DFT results

Crystal, Symmetry, System, Functional, Remark, Result, experiment
CrAs2, C2/m, -, PET-OMat-S (machine-learned potential), -, softest optical mode frequency at q = 0 (negative if unstable) 124.7 cm-1, -
hexagonal BaCaBO₃F, No. 174, -, MS1, -, ΔEf -3.16 eV/atom, -
orthorhombic La₂Ni₂Sn, No. 71, in the La₂Pd₂Sn lattice, r2SCAN+rVV10+SOC, -, electronic DOS in a window of about ±0.2 eV centered on the Fermi energy 0.482 states/eV per atom, -
Mg4CoPt3Sb4, P-43m, -, DFT-PBEsol, -, bulk modulus K 101 GPa, -
hexagonal Ni₂PdSn, No. 194, -, LAK, -, ΔEf 0.00 eV/atom, -
monoclinic Y₂ZrC₂N, No. 12, -, DFT-HSE06, -, calculated Eg 0.00 eV, -
BaAgSeF, P4/nmm, "+3% uniaxial strain along [100], other dimensions held", DFT-PBEsol, -, total energy per atom referenced to zero strain 5.897 meV atom⁻¹; σ_uniaxial (tensile > 0) 2.853 GPa, -
orthorhombic Ta₃NbW₂Ag₂, No. 25, -, DFT-HSE06, -, calculated Eg 0.00 eV, -
tetragonal AuCu₂SiS₄, No. 121, -, r2SCAN+D3(BJ), -, ΔEf -0.46 eV/atom, -
Na2TiO3, Imm2, -, DFT-r2SCAN, doubtful, electron effective mass m* 4.08 m₀, -
monoclinic SnSi₃O₈, No. 12, -, DFT-r2SCAN, without LO-TO splitting, top zone-centre optical mode 901 cm-1, -
monoclinic InSn, No. 12, -, DFT-PBEsol, -, cell parameter a 5.764 Å; unit-cell edge length b 3.315 Å; lattice parameter c 5.798 Å; volumetric mass density 7.433 g/cc; nearest-neighbor distance averaged over all atoms 3.315 Å; β angle of the conventional unit cell 109.6 degrees, -
monoclinic Mg₂BeHgZn₂Te₆, No. 5, [100]–[010] shear strain: +6.75%, PET-OMat-S (machine-learned potential), -, total energy per atom referenced to zero strain 10.18 meV atom⁻¹; shearing stress 1.548 GPa, -
monoclinic BeZnHg₄TeSe₅, No. 8, -, DFT-HSE06, doubtful: it includes the strain energy of another functional's geometry, energy relative to the composition-weighted average of Be₂Hg₄TeSe₅ and Zn₂Hg₄TeSe₅ in their Cm forms 8.326 meV atom⁻¹, -
orthorhombic MoNi, No. 51, [001]–[100] shear strain: +6.75%, revTPSS, -, electronic DOS in a window of about ±0.2 eV centered on the Fermi energy 0.902 states/eV per atom; mean Fermi velocity ⟨vF⟩ 3.199 10⁵ m/s, -
Ra3BaO4, Cmmm, -, optB86b-vdW, -, calculated direct band gap 1.827 eV, -
Ca2AlC4, I4/mmm, -, r2SCAN+D3(BJ), -, mean atomic volume 14.0 A^3/atom, -
RbIn4I5, I4/m, +2.25% biaxial strain in the (001) plane, DFT-PBEsol, without LO-TO splitting, top zone-centre optical mode 115 cm-1, -
orthorhombic Y₃TaO₇, No. 63, -, DFT-HSE06, doubtful: it includes the strain energy of another functional's geometry, ΔEf -3.57 eV/atom, -
FeCo3Ni2, P2/m, -, PET-OMat-S (machine-learned potential), without LO-TO splitting, top zone-centre optical mode 278 cm-1, -
hexagonal Ca₃AgAl₃Sn₂, No. 189, -, PET-OMAD-S (machine-learned potential), -, softest optical mode frequency at q = 0 (negative if unstable) 79.30 cm-1, -
CsCl-type CsI, Pm-3m, at 2 GPa, PET-OMAD-S (machine-learned potential), without LO-TO splitting, top zone-centre optical mode 77 cm-1, CsI (Pm-3m) at ambient pressure: highest zone-centre phonon = 63.71 cm⁻¹ (measured phonon dispersion)
TiRu5Si4, P4/mmm, -, DFT-r2SCAN, -, ΔEf -0.70 eV/atom, -
YRuAl, P-62m, -, DFT-PBEsol, without LO-TO splitting, top zone-centre optical mode 326 cm-1, -
ZrGeO4, I41/a, -, DFT-PBEsol, -, static dielectric constant 18.9, -
tetragonal MgCdSe₂, No. 122, -, DFT-r2SCAN, -, volumetric mass density 4.446 g/cc; nearest-neighbor distance averaged over all atoms 2.592 Å; cell parameter a 6.033 Å; lattice parameter c 12.09 Å; average nearest-neighbor distance at the 4-coordinate Se site 2.615 Å, -
ilmenite TiNiO₃, No. 148, -, DFT-HSE06, not the ground state, net spin moment 0.40 μB per atom, "saturation moment per atom = 0.446 μB (in a saturating field, 1.5 K, pulsed-field magnetisation)"
cubic Mg₂SiS₄, No. 227, -, DFT-PBEsol, doubtful, average high-frequency dielectric constant 6.070; n∞ (orientational average) 2.464, -
Sn4SiGe5, R3m, -, GFN1-xTB (tight binding), -, mean atomic volume 27.2 A^3/atom, -
Ti3Mo, Immm, -, PET-OMAD-S (machine-learned potential), -, ΔEf -0.05 eV/atom, -
hexagonal ZrGe, No. 194, -, SCAN, -, mean atomic volume 21.2 A^3/atom, -
rhombohedral BaCa₈P₆, No. 148, -, MACE-MPA-0 (machine-learned potential), -, Hill shear modulus 22.81 GPa; modulus of elasticity (Hill average) 58.04 GPa; elastic stiffness constant C11 78.21 GPa; elastic stiffness constant C12 34.30 GPa; elastic stiffness constant C13 28.28 GPa; elastic stiffness constant C33 52.97 GPa, -